Ga2AuBi3 in P6/mmm was studied in PET-OMAD-S (machine-learned potential), where its energy of formation equals 0.07 eV per atom.

Within r2SCAN, orthorhombic ordered In0.5Ga0.5S0.5Te0.5 in #69 (under 1 GPa pressure) is found to have a lattice constant a of 6.911 Å, a lattice constant b of 10.87 Å, a lattice constant c of 11.42 Å, a density of 5.327 g/cm³ and a mean distance to the nearest neighbour of 2.776 Å.

monoclinic NiFeB2 in #11 (under uniaxial strain of +1.6% in the [001] direction) was studied in PBEsol, where its lattice constant a equals 3.909 Å, its lattice constant b equals 2.992 Å, its lattice constant c equals 5.283 Å, its density equals 7.321 g/cm³, its mean distance to the nearest neighbour equals 1.942 Å and its shortest distance from Fe to its first shell of neighbours equals 2.085 Å.

Within PBE, tetragonal PbBaGe2O6 in #123 is found to have a volume of 12.5 Å³ per atom.

Within LDA, corundum-type gallium sesquioxide (under uniaxial strain of +1% in the [0001] direction) is found to have a hole mass (harmonic mean over directions) of 1.323 m_e, an energy relative to the unstrained cell of 0.887 meV/atom and a uniaxial stress, positive in tension of 2.955 GPa.

monoclinic Al3Ga2ScN6 in #8 was studied in GW (G0W0 from PBE), where its calculated band gap equals 4.43 eV.

tetragonal SnPbSrBaO6 in #82 was studied in SevenNet-l3i5 (machine-learned potential), where its lowest optical phonon at the zone centre (negative if imaginary) equals -83.27 cm⁻¹.

Within SCAN, monoclinic WTa5N3 in #8 (biaxially strained by -3% in the (100) plane) is found to have a density of states within about 0.2 eV of the Fermi level of 0.399 states/eV per atom.

trigonal GaAl2P3 in #156 was studied in SevenNet-l3i5 (machine-learned potential), where its energy of formation equals -0.57 eV per atom.

Within PBE, L12 FePd3 is found to have a density of 10.60 g/cm³, a mean distance to the nearest neighbour of 2.749 Å, a lattice constant a of 3.888 Å and a mean distance from the Pd site to its 12 nearest neighbours of 2.749 Å. When it is measured, a = 3.851 Å (cP4, L1_2 type).

Within PBEsol, hexagonal In2Ni3Au in #187 is found to have a volume of 16.3 Å³ per atom.

rhombohedral silver chromium diselenide (AgCrSe2) in #160 (ferromagnetic (10-10) planes stacked antiferromagnetically) was studied in HSE03, where its net moment equals 0.00 μB per atom. Experimentally, AgCrSe2 (hexagonal delafossite-type, polar R3m) has a saturation moment per atom of 0.7 μB (single crystal, in a saturating field, pulsed-field magnetization).

monoclinic ordered Sn0.1Si0.4Ge0.5 in #8 (under uniaxial strain of +1.6% in the [001] direction) was studied in GFN1-xTB (tight binding), where its calculated smallest direct gap equals 0.710 eV.

CuO in Cmc21 was studied in PET-OMat-S (machine-learned potential), where its volume equals 11.5 Å³ per atom. Experimentally, CuO (C2/c) has a volume of 10.13 Å³/atom (diffraction).

A sheet of Hf4SeS7 was studied in PBEsol, where its electron affinity equals 5.23 eV.

Within PBEsol, ZnB2CSi in Pmn21 (at 3 GPa) is found to have a lattice constant a of 2.855 Å, a lattice constant b of 10.49 Å, a lattice constant c of 3.899 Å, a density of 3.614 g/cm³, a mean distance to the nearest neighbour of 1.835 Å and a shortest distance from B to its first shell of neighbours of 1.583 Å.

monoclinic ReMoS2Se2 in #8 (-2.4% [010] uniaxial strain, lateral dimensions fixed) was studied in PBE+D3(BJ) (remark: doubtful: the cells may differ in a second way, such as a distortion that only some of them made, so their differences needn't come from the stated change), where its density of states within about 0.4 eV of the Fermi level equals 0.397 states/eV per atom, its energy relative to the unstrained cell equals 7.494 meV/atom and its uniaxial stress, positive in tension equals -4.553 GPa.

Within rev-vdW-DF2, cubic ruthenium tetraoxide (under 1 GPa pressure) is found to have a hole mass (harmonic mean over directions) of 3.530 m_e.

Within SevenNet-l3i5 (machine-learned potential), tetragonal AlTiY2O6 in #123 is found to have an energy of formation of -3.05 eV per atom.

An ultrathin sheet of Sn3PbO4 was studied in BLYP+SOC, where its calculated band gap equals 2.46 eV.

tetragonal Au2MnLa in #123 (biaxially strained by -1% in the (001) plane) was studied in revPBE, where its density of states within about 0.2 eV of the Fermi level equals 0.626 states/eV per atom, its mean Fermi velocity equals 4.598 10⁵ m/s, its spin polarisation near the Fermi level equals -15.59 % and its largest spin moment on one atom equals 3.915 μB.

Within AM05, hexagonal NiPd in #187 (biaxially strained by -1.5% in the (10-10) plane) is found to have a density of states within about 0.2 eV of the Fermi level of 1.883 states/eV per atom, a mean Fermi velocity of 2.054 10⁵ m/s, a spin polarisation near the Fermi level of -81.59 %, a largest spin moment on one atom of 0.808 μB, an energy relative to the unstrained cell of 5.329 meV/atom and a mean in-plane stress, positive in tension of -4.624 GPa.

rhombohedral CdSnSSe in #160 was studied in LDA, where its lowest optical phonon at the zone centre (negative if imaginary) equals 72.37 cm⁻¹.

rhombohedral Cd2Li2NP in #160 (+4.5% shear deformation between [0001] and [11-20]) was studied in PBEsol, where its mean distance to the nearest neighbour equals 2.305 Å, its shortest distance from Cd to its first shell of neighbours equals 2.302 Å and its longest distance from Cd to its first shell of neighbours equals 2.844 Å.

A sheet of WMoTe4 (+2.4% biaxial strain in its plane) was studied in Stillinger-Weber (force field), where its energy relative to the unstrained cell equals 13.24 meV/atom and its mean in-plane stress, positive in tension equals 2.287 N/m.

hexagonal GaAu2Gd2Sb in #187 was studied in PBEsol, where its energy of formation equals -0.81 eV per atom.

rock-salt zirconium(III) nitride in #225 was studied in r2SCAN, where its lattice constant a equals 4.588 Å, its density equals 7.239 g/cm³ and its mean distance to the nearest neighbour equals 2.294 Å. As measured, it has a = 4.62 Å (NaCl type (B1)) and a density of 7.09 g/cm³ (fcc).

Within r2SCAN, SrSnPb2 in P4/mmm (at 0.5 GPa) is found to have a volume of 30.1 Å³ per atom.

GeBiSbS4 in I-4m2 (at 8 GPa) was studied in PBEsol, where its lattice constant a equals 5.318 Å, its lattice constant c equals 10.33 Å, its density equals 6.041 g/cm³, its mean distance to the nearest neighbour equals 2.602 Å, its shortest distance from Bi to its first shell of neighbours equals 2.659 Å and its longest distance from Bi to its first shell of neighbours equals 2.756 Å.

Within LDA, orthorhombic Ti2NbZrSi4 in #25 (under 10 GPa pressure) is found to have a calculated band gap of 0.00 eV.

Within PBE, cubic lead(II) titanate in #221 (under 8 GPa pressure) is found to have a lattice constant a of 3.912 Å, a density of 8.408 g/cm³, a mean distance to the nearest neighbour of 2.118 Å, a shortest distance from Pb to its first shell of neighbours of 2.766 Å, a longest distance from Pb to its first shell of neighbours of 2.766 Å and a change in volume of -4.149 %. Experiment gives PbTiO3 (P4mm) at ambient pressure a density of 7.9 g/cm³ (single crystal). Experiment gives PbTiO3 (cubic perovskite, Pm-3m) at ambient pressure a = 3.961 Å.

orthorhombic AlFeNa2F7 in #74 was studied in PBE+U, where its lattice constant a equals 7.163 Å, its lattice constant b equals 10.43 Å and its lattice constant c equals 7.538 Å.